We ran PET-OMAD-S+D3(BJ) (machine-learned potential) on orthorhombic GaAl$_{2}$PSb$_{2}$ in Imm2 and found that its volume is 25 Å³ per atom.
We ran DFT-HSE06 on SrO in P63/mmc and found that its volume is 20 Å³ per atom. When SrO (Fm-3m) is measured, the volume is 14.99 Å³/atom (diffraction).
When orthorhombic Li$_{2}$ZrO$_{3}$ in Cmmm is calculated with DFT-PBEsol, the volume is 11 Å³ per atom.
When brannerite-type UTi$_{2}$O$_{6}$ is calculated with MACE-MPA-0 (machine-learned potential), the volume is 13 Å³ per atom. Measurements on it find a volume of 12.45 Å³/atom (diffraction).
When trigonal AlB$_{2}$As$_{2}$Sb in P3m1 is calculated with DFT-HSE06, the volume is 18 Å³ per atom.
When orthorhombic NiAgIn$_{2}$ in Imm2 is calculated with DFT-r2SCAN, the volume is 19 Å³ per atom.
We ran DFT-r2SCAN on hexagonal Hf$_{6}$Sb$_{2}$As in P$\bar{6}$2m and found that its volume is 21 Å³ per atom.
We ran SevenNet-0 (machine-learned potential) on hexagonal Y$_{3}$IrNi$_{2}$Al$_{3}$ in P$\bar{6}$2m and found that its volume is 19 Å³ per atom.
We ran MACE-MPA-0 (machine-learned potential) on orthorhombic CoNiSi in Pnma and found that its volume is 11 Å³ per atom.
We ran MACE-MPA-0 (machine-learned potential) on tetragonal Ta$_{2}$WMn in P4/mmm and found that its volume is 16 Å³ per atom.
When rhombohedral Mo$_{4}$CoGaSe$_{2}$S$_{6}$ in R3m is calculated with DFT-r2SCAN, the volume is 18 Å³ per atom.
We ran MACE-MPA-0 (machine-learned potential) on orthorhombic ZnSe in Cmc2$_{1}$ and found that its volume is 24 Å³ per atom. Experimentally, ZnSe (F-43m) has a volume of 22.76 Å³/atom (diffraction).
We ran BEEF-vdW on monoclinic Ti$_{2}$CPb in C2/m and found that its volume is 16 Å³ per atom.
We ran PET-OMat-S (machine-learned potential) on tetragonal MoRh$_{3}$Zn$_{2}$ in P4/mmm and found that its volume is 14 Å³ per atom.
We ran rVV10 on WReS3Se in Cm and found that its volume is 19 Å³ per atom.
We ran PET-OMAD-S (machine-learned potential) on monoclinic Cd$_{3}$Zn$_{3}$S$_{4}$Se$_{2}$ in C2 and found that its volume is 23 Å³ per atom.
When orthorhombic Hf$_{5}$ZrSn$_{2}$Ge in Amm2 is calculated with DFT-PBEsol, the volume is 21 Å³ per atom.
We ran DFT-PBEsol on tetragonal LaRu$_{2}$Sb$_{2}$ in I4/mmm and found that its volume is 21 Å³ per atom.
When rhombohedral PtCu$_{6}$ in R$\bar{3}$ is calculated with DFT-r2SCAN, the volume is 12 Å³ per atom.
When trigonal Al$_{3}$B$_{3}$N$_{3}$Sb$_{2}$P in P31m is calculated with vdW-DF3-opt2, the volume is 13 Å³ per atom.
We ran rVV10 on monoclinic TlCl$_{2}$Br in Cm and found that its volume is 30 Å³ per atom.
When ZnAl2SeTe3 in P1 is calculated with DFT-r2SCAN, the volume is 29 Å³ per atom.
When orthorhombic MoCo$_{2}$Ni in Fmmm is calculated with SevenNet-0 (machine-learned potential), the volume is 12 Å³ per atom.
We ran DFT-r2SCAN on monoclinic AuCuIn$_{2}$Sn$_{4}$ in P2/m and found that its volume is 25 Å³ per atom.
When VPd in Pnma is calculated with vdW-DF3-opt2, the volume is 14 Å³ per atom.
When orthorhombic Hf$_{5}$ZrCoIn$_{2}$ in Amm2 is calculated with DFT-r2SCAN, the volume is 21 Å³ per atom.
We ran DFT-PBEsol on orthorhombic RuNi$_{4}$ in Immm and found that its volume is 11 Å³ per atom.
We ran DFT-HSE06 on tetragonal Zn$_{2}$SnGeAs$_{4}$ in I$\bar{4}$ and found that its volume is 24 Å³ per atom.
When hexagonal SrPtZn in P6$_{3}$/mmc is calculated with AM05, the volume is 23 Å³ per atom.
When Mg8Ag2In in Imm2 is calculated with DFT-PBEsol, the volume is 21 Å³ per atom.
When orthorhombic MoNbSe$_{4}$ in Pmma is calculated with r2SCAN+D3(BJ), the volume is 21 Å³ per atom.
We ran DFT-HSE06 on hexagonal Ca$_{3}$InN$_{3}$ in P6$_{3}$/m and found that its volume is 17 Å³ per atom.